Simulation summary

compound  space group  case  method  calculated energy band gap [eV]  measured
W2AlPt  No. 47  -  WC  0.00  -
wolframite NiWO4  -  under biaxial strain of +2% in the (010) plane, other dimensions fixed  HSE  3.46  unstrained NiWO4 (monoclinic wolframite, P2/c): band gap = 3.0 eV (powder, 300 K, optical absorption)
Ba2Cu2PAs  P-6m2  +3% biaxial strain in the (10-10) plane  WC+SOC  0.00  -
GaAl5P4As2  No. 8  under biaxial strain of +2% in the (001) plane, other dimensions fixed  DFT-LDA  1.39  -
CSe2  No. 62  under an applied pressure of 2 GPa  DFT-LDA  1.62  -
PbGe4S3Te2  No. 107  -  r²SCANh  0.36  -
HfSi4C4Sn  Cm  -  r²SCAN  0.00  -
NiZnC4N4  No. 132  under an applied pressure of 6 GPa  ωB97X  10.10  -
Sc2VAsO8  No. 38  ε_biax = +2.25% in the (001) plane  GW (G₀W₀@PBEsol)  5.60  -
C4H6Cl10Si4  No. 2  under an applied pressure of 8 GPa  DD-RSH-CAM  7.38  -
C20H14F4O4  No. 2  -  r²SCAN+rVV10  2.62  -
Zn2GeVP4  I-4  on the lattice of Zn2GeSiP4  GGA-PBEsol  0.00  -
Ga2Al2NP3  No. 156  +3% [0001] uniaxial strain  TASK  1.13  -
MnGaGe  No. 129  ε_biax = +3.6% in the (001) plane  rSCAN  0.00  -
MoNi9As2  No. 123  -  r²SCAN  0.00  -
PbAl2ZrO6  P4/mmm  -  HSEsol  2.95  -